DFT results

orthorhombic HgS (Pmmn, No. 59) by r2SCAN+rVV10 => bulk elastic modulus 27 GPa; vs lab value: HgS (cinnabar): bulk modulus = 19.4 GPa (isothermal, powder XRD)
Co5Al3 (Cmmm) by DFT-r2SCAN => bulk elastic modulus 190 GPa
hexagonal Hf2TaB6 (P6/mmm, No. 191) by DFT-r2SCAN => bulk elastic modulus 275 GPa
tetragonal Ti2FeNiPt2Al2 (P-4m2, No. 115) by DFT-r2SCAN => bulk elastic modulus 187 GPa
orthorhombic BaAsF (Cmcm, No. 63) by r2SCAN+rVV10 => bulk elastic modulus 50 GPa
Ba3Mo2O2(PO4)4 (P-1) by r2SCAN+U => bulk elastic modulus 49 GPa
tetragonal Ca2MgRh2 (P4/mbm, No. 127) by DFT-r2SCAN => bulk elastic modulus 65 GPa
rhombohedral Co3Sn2 (R-3m, No. 166) by DFT-r2SCAN => bulk elastic modulus 112 GPa
tetragonal Ca5Ga (P4/mmm, No. 123) by DFT-r2SCAN => bulk elastic modulus 22 GPa
hexagonal SrPdAu4 (P-6m2, No. 187) by DFT-r2SCAN => bulk elastic modulus 110 GPa
monoclinic RbFeS2 (C2/c, No. 15) by r2SCAN+rVV10 => bulk elastic modulus 23 GPa
monoclinic PbV2O6 (C2/m, No. 12) by r2SCAN+rVV10 => bulk elastic modulus 49 GPa; vs lab value: PbV2O6 (Pnma): bulk modulus = 86.1 GPa (synchrotron powder X-ray diffraction under pressure in neon)
monoclinic Ta2VC3 (C2/m, No. 12) by DFT-r2SCAN => bulk elastic modulus 296 GPa
tetragonal Zr4IrAg (P4/mmm, No. 123) by DFT-r2SCAN => bulk elastic modulus 127 GPa
tetragonal VNi9Ga2 (P4/mmm, No. 123) by DFT-r2SCAN => bulk elastic modulus 216 GPa
hexagonal K3GdSi2O7 (P6_3/mcm, No. 193) by DFT-r2SCAN => bulk elastic modulus 92 GPa
monoclinic Mn11Fe(PO4)12 (Pm, No. 6) by r2SCAN+U => bulk elastic modulus 50 GPa
orthorhombic SrMgPt (Pnma, No. 62) by DFT-r2SCAN => bulk elastic modulus 56 GPa
tetragonal YPt3P (I4mm, No. 107) by DFT-r2SCAN => bulk elastic modulus 184 GPa
tetragonal SrRh2GeP (I4mm, No. 107) by DFT-r2SCAN => bulk elastic modulus 77 GPa
monoclinic Ca4Au5Si2 (P2/m, No. 10) by DFT-r2SCAN => bulk elastic modulus 62 GPa
trigonal LaYNi2Ge2 (P-3m1, No. 164) by DFT-r2SCAN => bulk elastic modulus 98 GPa
triclinic Tl2Cr2O7 (P-1, No. 2) by DFT-r2SCAN => bulk elastic modulus 22 GPa
triclinic Ag4HgCl7 (P-1, No. 2) by r2SCAN+rVV10 => bulk elastic modulus 32 GPa
triclinic BaMn3Ti18O38 (P-1, No. 2) by r2SCAN+U => bulk elastic modulus 178 GPa
Ba2Sr6RhPd (Fm-3m) by DFT-r2SCAN => bulk elastic modulus 19 GPa
Zr2Ni3PdIn2 (P-4m2) by DFT-r2SCAN => bulk elastic modulus 153 GPa
monoclinic HgAsP (Cm, No. 8) by r2SCAN+rVV10 => bulk elastic modulus 40 GPa
Ba5InGe2 (I4/mcm) by DFT-r2SCAN => bulk elastic modulus 23 GPa
rhombohedral BaCa2MoO6 (R-3, No. 148) by DFT-r2SCAN => bulk elastic modulus 84 GPa
orthorhombic AgPdInO4 (Imma, No. 74) by DFT-r2SCAN => bulk elastic modulus 136 GPa
orthorhombic KNaMnO2 (Cccm, No. 66) by r2SCAN+U => bulk elastic modulus 57 GPa